{"formula": "orthorhombic SiSeS", "sg": "Ima2, #46", "xc": "PBE+D3(BJ)", "formation energy [eV per atom]": -0.56}
{"formula": "monoclinic Y4ScInN6", "sg": "Cm, #8", "xc": "PBE", "formation energy [eV per atom]": -1.39}
{"formula": "monoclinic Si2SnGe", "sg": "P21/m, #11", "xc": "PBEsol", "formation energy [eV per atom]": 0.09}
{"formula": "monoclinic Hf2N2O", "sg": "C2/c, #15", "xc": "LAK", "remark": "doubtful: it includes the strain energy of another functional's geometry", "formation energy [eV per atom]": -2.49}
{"formula": "M'-YTaO4", "sg": "P2/c", "xc": "PBEsol", "remark": "doubtful: it includes the strain energy of another functional's geometry", "formation energy [eV per atom]": -3.33, "lab value": "formation enthalpy = -2067 kJ/mol (M' monoclinic, powder, 298 K, oxide melt solution calorimetry with literature oxide enthalpies)"}
{"formula": "monoclinic SnGeSb4Te8", "sg": "C2/m, #12", "case": "atomically thin sheet, 1 layer", "xc": "PET-MAD-S 1.6 (machine-learned potential)", "remark": "doubtful: it includes the strain energy of another functional's geometry", "formation energy [eV per atom]": -0.13}
{"formula": "orthorhombic ScInN2", "sg": "Pmmn, #59", "xc": "SevenNet-0 (machine-learned potential)", "formation energy [eV per atom]": -0.84}
{"formula": "triclinic Mg4SnGeSi2O12", "sg": "P1, #1", "xc": "LDA", "remark": "doubtful: it includes the strain energy of another functional's geometry", "formation energy [eV per atom]": -2.69}
{"formula": "orthorhombic HfZrN2", "sg": "Pmma, #51", "xc": "MACE-MPA-0 (machine-learned potential)", "formation energy [eV per atom]": -1.73}
{"formula": "orthorhombic TiMoTe4", "sg": "Pmn21, #31", "xc": "rev-vdW-DF2", "formation energy [eV per atom]": -0.40}
{"formula": "monoclinic Li2TiO3", "sg": "C2/c, #15", "xc": "PBEsol", "formation energy [eV per atom]": -2.74, "lab value": "Li2TiO3 (A): formation enthalpy = -1670.7 kJ/mol, or -2.8859 eV/atom (298 K)"}
{"formula": "PbSnSTe", "sg": "R3m", "xc": "SevenNet-l3i5 (machine-learned potential)", "formation energy [eV per atom]": -0.40}
{"formula": "monoclinic Li2Au3Sn", "sg": "C2/m, #12", "xc": "SevenNet-0 (machine-learned potential)", "formation energy [eV per atom]": -0.43}
{"formula": "monoclinic SnPt2S2Se4", "sg": "C2, #5", "xc": "r2SCAN+D3(BJ)", "formation energy [eV per atom]": -0.49}
{"formula": "β-Ge3N4", "xc": "PBE", "remark": "doubtful: it includes the strain energy of another functional's geometry", "formation energy [eV per atom]": 0.02, "lab value": "Ge3N4 (phase not stated): formation enthalpy = -15.7 kcal/mol (298 K)"}
{"formula": "cubic SnPb3Se4", "sg": "Pm-3m, #221", "xc": "AM05", "formation energy [eV per atom]": -0.50}
{"formula": "rhombohedral YGaAl2O6", "sg": "R32, #155", "xc": "PBE", "formation energy [eV per atom]": -2.75}
{"formula": "NbWTeS3", "case": "atomically thin sheet", "xc": "PBE", "remark": "doubtful: it includes the strain energy of another functional's geometry", "formation energy [eV per atom]": -0.74}
{"formula": "γ-MoC", "xc": "PBEsol", "remark": "doubtful: it includes the strain energy of another functional's geometry", "formation energy [eV per atom]": -0.22, "lab value": "formation enthalpy = -0.0435 eV/atom (simple hexagonal, 298 K)"}
{"formula": "trigonal Sn2SeS3", "sg": "P-3m1, #164", "xc": "PET-OMat-S+D3(BJ) (machine-learned potential)", "formation energy [eV per atom]": -0.50}
{"formula": "Cu3Au-type Pt3Zn", "xc": "PBEsol", "formation energy [eV per atom]": -0.32}
{"formula": "Ba4Si3GeO12", "sg": "P1", "xc": "MACE-MPA-0 (machine-learned potential)", "formation energy [eV per atom]": -2.95}
{"formula": "tetragonal LaCuOSe", "sg": "P4/nmm, #129", "xc": "r2SCAN", "formation energy [eV per atom]": -2.26}
{"formula": "β-GaS", "sg": "P63/mmc, #194", "case": "atomically thin sheet, 1 layer", "xc": "LDA", "formation energy [eV per atom]": -0.70}
{"formula": "Ta2ZrPtSe8", "sg": "C2", "xc": "optB88-vdW", "remark": "doubtful: it includes the strain energy of another functional's geometry", "formation energy [eV per atom]": -0.77}
{"formula": "NbSnS4", "sg": "P2/m", "xc": "MACE-MPA-0 (machine-learned potential)", "remark": "doubtful: it includes the strain energy of another functional's geometry", "formation energy [eV per atom]": -0.60}
{"formula": "monoclinic NaLiCO3", "sg": "C2/m, #12", "xc": "PBE", "formation energy [eV per atom]": -1.75}
{"formula": "GaAlS3", "sg": "Cc", "xc": "r2SCAN+rVV10", "remark": "doubtful: it includes the strain energy of another functional's geometry", "formation energy [eV per atom]": -1.08}
{"formula": "cubic Bi7Si", "sg": "Pm-3m, #221", "xc": "PET-OMat-S (machine-learned potential)", "formation energy [eV per atom]": 0.23}
{"formula": "trigonal PtNi3GeSi", "sg": "P3m1, #156", "xc": "PBE", "remark": "doubtful: it includes the strain energy of another functional's geometry", "formation energy [eV per atom]": -0.37}
{"formula": "In8Te4Se3S", "case": "sheet", "xc": "PBEsol", "formation energy [eV per atom]": -0.35}
{"formula": "MnP-type PtSi", "xc": "PBEsol", "remark": "doubtful: it includes the strain energy of another functional's geometry", "formation energy [eV per atom]": -0.71, "lab value": "formation enthalpy = -120 kJ/mol (298.15 K)"}